DFT results

r2SCAN run on 6H-zinc monosulfide, initial space group P63mc, form 1 finished: heat of formation = -0.98 eV atom⁻¹ [expt.: ZnS (F-43m): formation enthalpy -206 kJ/mol (298 K, thermochemical tables)]
PBEsol run on ZrTi3O8 (C222), +2.4% biaxial strain in the (100) plane finished: longest O–neighbour distance in the first coordination sphere = 2.128 Å, strain component in the direction normal to (100) = -2.752 %
r2SCAN run on hexagonal AlCrN2Ti4 (P-6m2, no. 187), -0.5% [0001] uniaxial strain finished: density of states N(E) averaged over approximately EF ± 0.2 eV = 0.536 states/eV per atom, near-EF spin polarization = 14.38 %, maximum local spin moment = 2.882 Bohr magnetons
r2SCAN run on rock-salt tantalum(IV) carbide (Fm-3m, no. 225) finished: density of states N(E) averaged over approximately EF ± 0.2 eV = 0.306 states/eV per atom, average Fermi velocity = 9.928 10⁵ m/s
PET-OMat-S (machine-learned potential) run on rhombohedral AlBrCuN (R3m, no. 160) finished: C44 = 7.08 GPa, Hill-averaged Poisson ratio = 0.319
r2SCAN run on trigonal As2GaIn2N (P3m1, no. 156) finished: average volume per atom = 22.2 Å³ per atom
PET-OMAD-S (machine-learned potential) run on TaNb3N4 (P-6m2) finished: bulk modulus K = 302 GPa
PBE+D3(BJ) run on trigonal Al2AsB4N5 (P3m1, no. 156), at a pressure of 1.5 GPa finished: average volume per atom = 10.3 Å³ per atom